Calculated properties

Pd4Ag3Zn2 (space group C2/m, no. 12) was studied in r²SCAN, where its resistivity × MFP, worst axis equals 14.9 ×10⁻¹⁶ Ω m².
Within HSE, K2MnI2Br4 (space group C2/m, no. 12) is found to have a calculated band gap in one spin channel of 3.56 eV.
Within r²SCAN, DyLuCu2O2Se2 (space group P4mm, no. 99) is found to have a density-of-states mass of conduction electrons of 0.25 mₑ, an effective density of states in the conduction band at 300 K of 3.2e+18 per cm³, an energy difference between the first and second conduction bands of 0.67 eV, a mh* of 0.82 mₑ, a hole DOS mass mdh of 2.7 mₑ and a 300 K effective density of valence-band states NV of 1.1e+20 per cm³.
Within r2SCAN+rVV10, Y4InTe2Se (space group P2/m) is found to have a number of electrons in occupied 5s states per Te atom of 1.6, a Te 5s-band center vs. EF (occupied states) of -12.59 eV, a number of electrons in occupied 5p states per Te atom of 4.5, a Te 5p-band center vs. EF (occupied states) of -4.22 eV, a number of electrons in occupied 4p states per Se atom of 4.6 and a Se 4p-band center vs. EF (occupied states) of -4.87 eV.
Li2TiOS2 (space group P21/c, no. 14) was studied in r²SCAN, where its density-of-states mass of conduction electrons equals 4.6 mₑ, its effective density of states in the conduction band at 300 K equals 2.4e+20 per cm³, its energy difference between the first and second conduction bands equals 0.00 eV, its mh* equals 2.2 mₑ, its hole DOS mass mdh equals 3.2 mₑ and its 300 K effective density of valence-band states NV equals 1.4e+20 per cm³.
Within r²SCAN, BaWO4 (barium tungstate) (space group P21/c, no. 14) is found to have a 11 component of the elastic stiffness tensor in Voigt notation of 157 GPa, a 12 component of the elastic stiffness tensor in Voigt notation of 35.0 GPa, a 13 component of the elastic stiffness tensor in Voigt notation of 57.5 GPa, a 22 component of the elastic stiffness tensor in Voigt notation of 131 GPa, a 23 component of the elastic stiffness tensor in Voigt notation of 44.3 GPa and a 33 component of the elastic stiffness tensor in Voigt notation of 111 GPa.
Within r2SCAN shifted to the HSE06 gap + spin-orbit coupling, defect chalcopyrite cadmium gallium telluride is found to have a refractive index at 589 nm (E ⊥ c) of 3.43 and a refractive index along the c axis at 589 nm of 3.51. As measured, it has a refractive index of 3 (spectroscopic ellipsometry).
Within r²SCAN, YScSn (space group P4/nmm, no. 129) is found to have an interband contribution to ε2 at 0.5 eV of 26, an interband contribution to ε2 at 0.75 eV of 20, an interband contribution to ε2 at 1 eV of 12, an interband contribution to ε2 at 1.25 eV of 15, an interband contribution to ε2 at 1.5 eV of 15 and an interband contribution to ε2 at 2 eV of 19.
La2YP3 (space group P-3m1, no. 164) was studied in r2SCAN+rVV10, where its number of electrons in occupied 5d states per La atom equals 1.9, its number of electrons in occupied 4f states per La atom equals 0.2, its La 4f-band center vs. EF (occupied states) equals -1.25 eV, its number of electrons in occupied 4d states per Y atom equals 1.8, its number of electrons in occupied 3p states per P atom equals 4.0 and its P 3p-band center vs. EF (occupied states) equals -1.69 eV.
ZrZn2In (space group P4/mmm, no. 123) was studied in r²SCAN, where its interband contribution to ε2 at 0.5 eV equals 19, its interband contribution to ε2 at 0.75 eV equals 20, its interband contribution to ε2 at 1 eV equals 20, its interband contribution to ε2 at 1.25 eV equals 19, its interband contribution to ε2 at 1.5 eV equals 15 and its interband contribution to ε2 at 2 eV equals 14.
Within r²SCAN, FrAm(SeO4)2 (space group P-1, no. 2) is found to have a number of electrons in occupied 6d states per Am atom of 1.1, an occupied Am 6d band center relative to the valence band maximum of -5.14 eV, a number of electrons in occupied 5f states per Am atom of 6.2, an occupied Am 5f band center relative to the valence band maximum of -0.61 eV, a number of electrons in occupied 4p states per Se atom of 1.4 and an occupied Se 4p band center relative to the valence band maximum of -7.12 eV.
Within HSE, AcB2O4Br (space group P-1) is found to have a calculated direct band gap of 5.90 eV, a calculated band-gap energy (incl. SOC) of 5.85 eV and a calculated direct band gap with SOC of 5.85 eV.